Calculated properties

DFT (PBE) run on MnRh6Co (P-6m2), -3.6% uniaxial strain along [1-100] finished: mean strain normal to the load axis = 1.044 %
revPBE+D3(BJ) run on PbHgS2 (R3m, #160) finished: theoretical band gap = 0.48 eV
DFT (PBEsol) run on FeLa2BiO6 (R-3, #148), -1.6% uniaxial strain along [1-100] finished: average volume per atom = 14.2 A^3/atom
DFT (LDA) run on β-Li3N finished: lowest zone-center optical phonon frequency (negative if imaginary) = 243.6 1/cm, mean electronic dielectric constant ε∞ = 5.337, mean long-wavelength refractive index = 2.310, birefringence Δn (ne − no) = 0.180 [experimental value: Li3N (P6/mmm): refractive index = 2.12 (at 589 nm)]
optB86b-vdW run on fcc Ni finished: elastic stiffness constant C12 = 171.7 GPa, elastic stiffness constant C44 = 134.6 GPa, highest spin magnetic moment among all atomic sites = 0.614 μ_B, Hill-averaged Poisson ratio = 0.301, speed of sound (longitudinal, polycrystalline) = 6.094 km/s, speed of sound (shear waves, polycrystal) = 3.253 km/s [experimental value: C12 = 153 GPa (fcc), C44 = 125 GPa (fcc), ordered moment = 0.6 μB (for Ni, reduced to saturation at 0 K), Poisson's ratio = 0.3 (annealed), longitudinal speed of sound = 5.63 km/s (293 K, isotropic solid), transverse speed of sound = 3 km/s (298 K)]
EAM (force field) run on TiWAl10 (P312, #149) finished: elastic stiffness constant C44 = 15.37 GPa, Hill-averaged Poisson ratio = 0.358, speed of sound (longitudinal, polycrystalline) = 4.852 km/s, speed of sound (shear waves, polycrystal) = 2.279 km/s, ΘD (elastic) = 296.9 K
DFT (PBE) run on Cu3PAs (Cmme) finished: E_f = 0.12 eV atom⁻¹
PBE0@PBE run on YAl5N6 (P-3m1, #164), at 12 GPa finished: theoretical band gap = 1.95 eV